Computed values

compound	symmetry	case	expt.	theory	remark	top zone-centre optical mode [1/cm]
ordered Hg0.5Zn0.5S0.5Te0.5	Pmm2, No. 25	(001) in-plane biaxial strain of +0.8%	-	Stillinger-Weber (force field)	without LO-TO splitting	415
ScAl3O6	Pm, No. 6	-	-	MACE-MPA-0 (machine-learned potential)	without LO-TO splitting	849
rutile-type ZrO2	-	-	ZrO2 (monoclinic, P21/c): highest zone-centre phonon 757 cm⁻¹ (highest Raman-active mode, Raman spectroscopy)	rigid-ion Morse (force field)	without LO-TO splitting	929
WSSe	-	isolated sheet	-	GFN1-xTB (tight binding)	without LO-TO splitting	411
BaO2	I4/mmm, No. 139	at the lattice parameters of SrO2	unstrained BaO2 (I4/mmm): highest zone-centre phonon 843 cm⁻¹ (powder, Raman)	MACE-MPA-0 (machine-learned potential)	without LO-TO splitting	914
HfZrO3Te	Pmm2, No. 25	-	-	DFT-PBEsol	without LO-TO splitting	614
MgSnCSe	R3m, No. 160	-	-	DFT (LDA)	without LO-TO splitting	649
ordered MgS0.6Te0.4	R3m, No. 160	-	-	DFT (r2SCAN)	without LO-TO splitting	396
ordered InTe0.5S0.5	Ima2, No. 46	-	-	DFT-PBE	without LO-TO splitting	286
half-Heusler HfNiSn	F-43m	-	-	DFT-PBE	without LO-TO splitting	219
GeSn2N4	I-42d, No. 122	at 4 gigapascals	-	r2SCAN+rVV10	without LO-TO splitting	788
InGa3Al2N6	P-4m2, No. 115	-	-	r2SCAN+D3(BJ)-ATM	without LO-TO splitting	798
zinc-blende AlP	-	-	zone-centre TO phonon 54.6 meV (300 K)	DFT (LDA)	without LO-TO splitting	444
ordered CdSe0.5Te0.5	P3m1, No. 156	+3% biaxial (0001) strain at constant perpendicular cell length	-	DFT-PBEsol	without LO-TO splitting	163
AlCl2	Pnna	-	-	PET-OMat-S (machine-learned potential)	without LO-TO splitting	499
GaSb	-	uniaxial strain ∥ [111]: +1%	unstrained GaSb (zinc blende, F-43m): highest zone-centre phonon 225.6 cm⁻¹ (Raman scattering)	MACE-MPA-0 (machine-learned potential)	without LO-TO splitting	198
ordered Mg0.5Cd0.5Ag	Fm-3m, No. 225	-	-	DFT-PBEsol	without LO-TO splitting	216
ordered K1.5Na1.5Cu3As2	Cm, No. 8	-	-	PET-OMat-S (machine-learned potential)	without LO-TO splitting	287
B2 AgZn	-	-	-	PET-OMat-S (machine-learned potential)	without LO-TO splitting	144
AgAlTe2	P-3m1	+3% biaxial strain in the (0001) plane	-	DFT-PBE	without LO-TO splitting	250
AlN	Fm-3m	-	AlN (F-43m): highest zone-centre phonon 646 cm⁻¹ (film, infrared spectroscopic ellipsometry)	CHGNet 0.3.0 (machine-learned potential)	without LO-TO splitting	287
Ta2MoVC4	R-3m, No. 166	-	-	PET-OMAD-S (machine-learned potential)	without LO-TO splitting	704
ordered Cd0.5Zn0.5O	R3m, No. 160	at 6 gigapascals	-	DFT-PBEsol	without LO-TO splitting	580
CaO	-	at 6 gigapascals	CaO (Fm-3m) at ambient pressure: highest zone-centre phonon 311 cm⁻¹	DFT (r2SCAN)	without LO-TO splitting	325
ordered AlTe0.5Se0.5	R3m, No. 160	-	-	vdW-DF-C09	without LO-TO splitting	444
beta-cristobalite SiO2	I-42d, No. 122	at 7.5 gigapascals	SiO2 (P42/mnm) at ambient pressure: highest zone-centre phonon 966.2 cm⁻¹ (Raman)	DFT-PBE	without LO-TO splitting	1037
TeMoO6	P4/mmm, No. 123	-	-	SevenNet-0 (machine-learned potential)	without LO-TO splitting	805
α-SrSi2	-	(111) in-plane biaxial strain of -3%	-	DFT (r2SCAN)	without LO-TO splitting	452
MgCdCuO3	P3m1, No. 156	-	-	MACE-MPA-0 (machine-learned potential)	without LO-TO splitting	539
Ta6SnGe	Pm-3	-	-	PET-OMat-S (machine-learned potential)	without LO-TO splitting	209
4H-SiC	-	uniaxial strain ∥ [0001]: -0.8%	unstrained SiC (3-layer polytype, F-43m): highest zone-centre phonon 795 cm⁻¹ (Raman)	Tersoff (force field)	without LO-TO splitting	989
RuNiAl2	P4/mmm	+4.5% shear strain between [100] and [001]	-	MACE-MPA-0 (machine-learned potential)	without LO-TO splitting	379